Within r²SCAN+rVV10, tetragonal CeCdF₆ in P4₂/m is found to have a calculated band gap of 2.7 eV. Within r²SCAN+U, monoclinic TlCuTiF₇ in P2₁ is found to have a largest atomic moment of 0.71 μB, a magnetisation of 0.00 T and a lead of parallel spins over the best other order of -111 meV per magnetic atom. cubic VRu₂As in Fm3̄m was studied in DFT-PBE, where its net magnetic moment equals 0.5 μB/atom. Within r²SCAN+rVV10, trigonal Rb₂ScSe₂F in P3̄m1 is found to have a volume of 25 Å³/atom. monoclinic praseodymium orthoniobate was studied in DFT-r2SCAN, where its bulk modulus equals 110 GPa. orthorhombic CeNi₅Ge₃ in Cmcm was studied in DFT-r2SCAN, where its volume equals 15 Å³/atom. rhombohedral LuCu₃Se₃ in R3̄ was studied in DFT-HSE06, where its calculated band gap equals 2.0 eV. Within r²SCAN+rVV10, Ca(OH)2 in Pmn21 is found to have a volume of 10 Å³/atom. In the lab, Ca(OH)2 (P-3m1) shows a volume of 11.04 Å³/atom (diffraction). Within DFT-r2SCAN, ZrPdP in P-62m is found to have a bulk modulus of 166 GPa. V3AuC in Pm-3m was studied in DFT-r2SCAN, where its formation energy equals -0.4 eV/atom. Li2SrTiO4 in I-42m was studied in DFT-HSE06, where its calculated least direct gap equals 6.60 eV, its density equals 3.68 g/cm³ and its energy above competing phases equals 10 meV/atom. Within DFT-HSE06, hexagonal Na₄ScO₂F₃ in P6₃mc is found to have a calculated band gap of 6.0 eV.